Y3NbO7 (Cmcm) | HSE06 hybrid DFT | calculated min. direct gap: 4.562 eV | hole conductivity effective mass (directional harmonic mean): 1.843 mₑ
NbO2 (Fm-3m) | PET-OMat-S (machine-learned potential) | atomic volume: 10.7 Å³/atom; vs measured: NbO2 (I41/a): volume 11.68 Å³/atom (diffraction)
GdCoAl5 (P4/mmm) | PBEsol+U+SOC | magnetization M: 1.00 μB per atom
LaGa6Al (P4/mmm), +1% uniaxial strain along [110] | PET-OMat-S (machine-learned potential) | energy difference ΔE with respect to the unstrained lattice: 0.184 meV/atom | stress along the uniaxial loading direction (positive for tension): 0.267 GPa
CsVBr6 (F-43m) | optPBE-vdW | heat of formation: -1.25 eV per atom
ZrTi2MoN4 (R3m), -1% biaxial strain in the (0001) plane | r2SCAN meta-GGA (remark: doubtful: the average over energy may be far from the value at the Fermi level itself, and can even change the other way) | N(E) within ~0.2 eV of EF: 0.432 states/eV per atom
LaNiO2 (P4/mmm), +2.4% uniaxial strain along [001], other dimensions held | optPBE-vdW | magnetization M: 0.04 μB per atom
PtAl4Si (P4/mmm) | r2SCAN meta-GGA | cell length a: 4.243 Å | length of lattice vector c: 5.792 Å | theoretical density: 5.272 g/cm³ | average nearest-neighbor distance ⟨dNN⟩: 2.545 Å
TaZn (P4/nmm) | DFT (PBEsol) | heat of formation: 0.18 eV per atom
CaMgPH (R-3m) | r2SCAN meta-GGA (remark: without LO-TO splitting) | maximum zone-center phonon frequency (no LO-TO splitting): 1186 cm⁻¹
HfZr2VN4 (C2), spins ferromagnetic | r2SCAN meta-GGA | heat of formation: -1.75 eV per atom
VNi2Si3 (Fmmm) | DFT (PBEsol) | magnetization M: 0.12 μB per atom
Pt3Ni5 (R3m), spins ferromagnetic | DFT (PBEsol) | heat of formation: 0.04 eV per atom
Ni2Ge (P6_3/mmc) | r2SCAN meta-GGA | atomic volume: 11.5 Å³/atom
KTlO (C2/m), -0.8% uniaxial strain along [100] | GW (G0W0@HSE06) | calculated min. direct gap: 2.981 eV
Mo3Co3Pt2 (Pmm2) | DFT (PBEsol) | heat of formation: 0.03 eV per atom
C12H6N2O2S2 (P2_1/c), at 6 GPa | r²SCAN+D3(BJ) | atomic volume: 9.1 Å³/atom; vs measured: C12H6N2O2S2 (P21/c) at ambient pressure: volume 11.47 Å³/atom (171 K, diffraction)
Cs3RbK2Bi2 (P3m1) | HSE06 hybrid DFT | atomic volume: 53.1 Å³/atom
V4AuAlB2 (P-6m2), on the lattice of V4AuAlC2 | DFT (PBEsol) | c33: 367.4 GPa | c44: 124.4 GPa | isotropic Poisson ratio (VRH): 0.281 | isotropic aggregate VP: 6.792 km s⁻¹ | polycrystalline transverse sound velocity: 3.748 km s⁻¹ | Debye temperature from elastic wave velocities: 544.5 K
C8H10 (P21/c), at 2 GPa | DSH | calculated energy band gap: 6.59 eV
W3SnSe8 (P-6m2) | r2SCAN meta-GGA | N(E) within ~0.4 eV of EF: 0.173 states/eV per atom
GeC (P3m1), at 4 GPa | GFN1-xTB (tight binding) | atomic volume: 12.1 Å³/atom
CrPtF6 (P-1), spins alternating (100) planes | HISS (remark: doubtful: it includes the strain energy of another functional's geometry) | energy referenced to the state obtained from a ferromagnetic (FM) initial guess: -28.28 meV per Cr atom
SrAg3Al2 (P6/mmm), +3% uniaxial strain along [0001] | r2SCAN meta-GGA (remark: doubtful) | energy difference ΔE with respect to the unstrained lattice: 5.261 meV/atom
ZnGa2GeO6 (P-6m2) | MACE-MPA-0 (machine-learned potential) (remark: without LO-TO splitting) | maximum zone-center phonon frequency (no LO-TO splitting): 713 cm⁻¹
InBiS2 (R-3m), +1.6% biaxial strain in the (0001) plane | r²SCAN+rVV10 | N(E) within ~0.2 eV of EF: 0.140 states/eV per atom
NiO (I4/mmm), spins 120° spiral | HSE06 hybrid DFT | highest spin moment of any atom: 1.674 μ_B; vs measured: NiO (Fm-3m): ordered moment 2.2 μB (for Ni, 300 K, magnetic X-ray scattering)
1T-NbS2, +1.2% uniaxial strain along [1-100] | OFR2 | calculated energy band gap: 0.00 eV; vs measured: unstrained NbS2 (phase not stated): band gap 0 eV (a metal, no gap)
Mn5FeCo6 (Cmmm) | mBEEF (remark: doubtful: it includes the strain energy of another functional's geometry) | heat of formation: -0.16 eV per atom
Ga5N2P2As (Imm2), +2% uniaxial strain along [010] | evGW@r²SCAN | calculated min. direct gap: 1.584 eV
Sr2BiI (R-3m) | TASK | hole conductivity effective mass (directional harmonic mean): 0.626 mₑ
BaHfPd2Sb2 (P-3m1) | LAK | calculated energy band gap: 0.00 eV